Crystal, Space group, System, Method, Remark, Result, measured
hexagonal MoSSe, P-6m2, "-2.4% uniaxial strain along [1-100], other dimensions held", CHGNet 0.3.0+D3(BJ) (machine-learned potential), -, "energy relative to the unstrained structure 6.337 meV per atom; σ (uniaxial, tension positive) -4.896 GPa", -
Ni2Pd, P-6m2, -, EAM (force field), without LO-TO splitting, maximum zone-center phonon frequency (no LO-TO splitting) 282 cm⁻¹, -
TiGeO4, F-43m, -, GW (G₀W₀@PBE), -, calculated direct band gap 6.915 eV, -
monoclinic VCuBr2F, P2/m, at 5 GPa, DFT-PBEsol, -, average DOS within approximately ±0.2 eV of the Fermi level 0.441 states/eV per atom; DOS spin polarization near E_F 97.08 %; max. atomic spin moment m_s 2.420 μ_B, -
GaAlAsSb, P3m1, -, DFT-PBEsol, -, calculated direct band gap 0.327 eV, -
monoclinic Ti8Si5Ge3, P2/m, +2% uniaxial strain along [001], PET-OMAD-S (machine-learned potential), -, mean atomic volume 14.7 Å3/atom, -
InCu2Sb, P-6m2, -, SevenNet-0 (machine-learned potential), -, lowest zone-centre optic mode frequency (negative when imaginary) 76.12 cm⁻¹, -
cubic SnOS, P2_13, -, DFT-PBE, -, Voigt–Reuss–Hill shear modulus 10.75 GPa; Hill-averaged Young's modulus 31.04 GPa; C11 101.4 GPa; C12 88.90 GPa; C44 15.41 GPa; polycrystalline Poisson's ratio ν (Hill average) 0.444, -
rutile (titanium(IV) oxide), -, +0.75% biaxial strain in the (100) plane, DFT-PBEsol, -, mean atomic volume 10.4 Å3/atom, unstrained TiO2 (P42/mnm): volume 10.41 Å³/atom (diffraction)
tetragonal VF2 (vanadium difluoride), P4_2/mnm, +1% biaxial strain in the (001) plane, DFT-PBEsol, -, relative change in the (001) interplanar spacing -0.874 %, -
trigonal Ni13Hg6Tl3, P-3m1, -, DFT-PBE, -, max. atomic spin moment m_s 0.000 μ_B, -
monoclinic Ca3MnRhO6, C2/c, -, PBE+U, -, max. atomic spin moment m_s 3.950 μ_B, -
tetragonal CoNiCu, I4mm, -, EAM (force field), -, Voigt–Reuss–Hill shear modulus 70.82 GPa; Hill-averaged Young's modulus 184.7 GPa; C11 278.9 GPa; C12 64.75 GPa; C13 129.8 GPa; C33 207.8 GPa, -
rhombohedral PdFe, R-3m, -, DFT-PBEsol, -, mean atomic volume 13.3 Å3/atom, -
trigonal LiMgNiF6, P-31c, -, DFT-r2SCAN, -, max. atomic spin moment m_s 1.000 μ_B, -
Cs2GeCl6, Fm-3m, -, DFT-PBEsol, -, static dielectric constant 5.8, -